Simulation summary

hybrid DFT (HSE06) gives ZnGeN2 (zinc germanium nitride) in P3m1, No. 156 ((0001) biaxial strain, ε = +0.75%) a calculated minimum direct band gap of 0.451 eV. Measurements on ZnGeN2 (Pna21) find a band gap of 3.4 eV (vapor-liquid-solid grown, photoluminescence). HSE06@PBE gives ordered Ga0.25Al0.75N in Pm, No. 6 (+1.2% [100] uniaxial strain) a calculated minimum direct band gap of 4.784 eV. As measured, Ga0.25Al0.75N (alloy, P63mc) has a band gap of 5.2 eV (film, doped, 295 K, photoluminescence). DFT (r2SCAN) gives CdZn3SSe3 in R3m, No. 160 (-2% [1-100] uniaxial strain) a calculated minimum direct band gap of 1.623 eV. DFT (LDA) gives wurtzite magnesium telluride in P6_3mc, No. 186 ((11-20) biaxial strain, ε = +1.6%) a calculated minimum direct band gap of 1.964 eV. Measurements on unstrained MgTe (β, wurtzite, P63mc) find a band gap of 3.49 eV (direct). DFT (LDA) predicts that monoclinic strontium carbide (-3% [001] uniaxial strain) has a calculated minimum direct band gap of 2.158 eV. PBE0@PBE gives a two-dimensional structure of ZrS2 (zirconium disulfide) (-1.5% uniaxial strain along the shortest lattice vector) a calculated minimum direct band gap of 3.402 eV. GW (G0W0 from PBE) gives LiI (lithium iodide) in P6_3mc, No. 186 a calculated minimum direct band gap of 6.391 eV. Measurements on LiI (P63mc) find an optical gap of 6.12 eV (film, exciton spectrum). PBE0 predicts that NaScZr2O6 in Amm2, No. 38 has a calculated minimum direct band gap of 5.859 eV. HSE06@PBE predicts that GeSi2 in P3m1 (-1% uniaxial strain along [0001]) has a calculated minimum direct band gap of 1.749 eV. MS2 gives hexagonal K3Bi in P63/mmc (on the lattice of K3Sb) a calculated minimum direct band gap of 0.331 eV. DFT (PBE) gives Zn4SSe2Te in Pm, No. 6 a calculated minimum direct band gap of 0.632 eV. AM05 predicts that Ag2PbAsI in P3m1 (+1.5% biaxial strain in the (0001) plane) has a calculated minimum direct band gap of 0.531 eV. PBE0@PBE predicts that KF (potassium fluoride) in Fm-3m, No. 225 ((001) biaxial strain, ε = +2.4%) has a calculated minimum direct band gap of 8.930 eV. Experiment gives unstrained KF (rock salt, Fm-3m) a band gap of 10.8 eV (mostly low-temperature values). DFT (PBE) gives MgZn2O3 in P3m1 (+2.25% biaxial strain in the (0001) plane, other dimensions held) a calculated minimum direct band gap of 1.119 eV. When MgZn2O3 (alloy, P63mc) is measured, the band gap is 3.99 eV (film, optical transmission). hybrid DFT (HSE06) predicts that ordered Mg0.5Zn0.5O in Pmn2_1, No. 31 has a calculated minimum direct band gap of 3.346 eV. In experiments on Mg0.5Zn0.5O (alloy, P63mc), the band gap is 4.5 eV (film). GLLB-SC predicts that Na2CuP in Cmcm (+2.4% uniaxial strain along [100], other dimensions held) has a calculated minimum direct band gap of 2.114 eV.